compound & space group & case & method & remark & maximum zone-center phonon frequency (no LO-TO splitting) [cm⁻¹] & measured \\
\hline
SnSeTe & - & two-dimensional crystal & PBEsol & without LO-TO splitting & 222 & - \\
cubic Li$_{6}$ZnCl$_{8}$ & No. 225 & - & SevenNet-0 (machine-learned potential) & without LO-TO splitting & 356 & - \\
rhombohedral HgZnTe$_{2}$ & No. 160 & - & MACE-MPA-0 (machine-learned potential) & without LO-TO splitting & 157 & - \\
LaPdBiSb & P4/nmm & on the lattice of LaAgBiSb & PBE & without LO-TO splitting & 155 & - \\
hexagonal Na$_{6}$CSe & No. 187 & - & PET-MAD-S 1.6 (machine-learned potential) & without LO-TO splitting & 321 & - \\
Ru3Co4Ni & Amm2 & - & SevenNet-l3i5 (machine-learned potential) & without LO-TO splitting & 304 & - \\
15R-zinc sulfide & No. 160 & - & PBEsol & without LO-TO splitting & 338 & ZnS (F-43m): highest zone-centre phonon = 277 cm⁻¹ (Raman scattering at room temperature) \\
Ag2HBr & P4/nmm & - & PET-MAD-S 1.6 (machine-learned potential) & doubtful: it relaxed to a cell whose proportions differ from the given one's by over 8%; without LO-TO splitting & 1641 & - \\
SiGe & P3m1 & +1.2% biaxial strain in the (0001) plane & PBEsol & without LO-TO splitting & 464 & Si0.5Ge0.5 (diamond-type random alloy, Fd-3m): highest zone-centre phonon = 490 cm⁻¹ (film, 300 K, Raman scattering) \\
ZnIn2GeO6 & P-6m2 & - & PBE & without LO-TO splitting & 708 & - \\
B20 cobalt monosilicide & - & - & AM05 & without LO-TO splitting & 455 & highest zone-centre phonon = 423.4 cm⁻¹ (B20 cubic, single crystal, 40 K, inelastic neutron scattering) \\
GeSi2N4 & Imma & - & PBEsol & without LO-TO splitting & 903 & - \\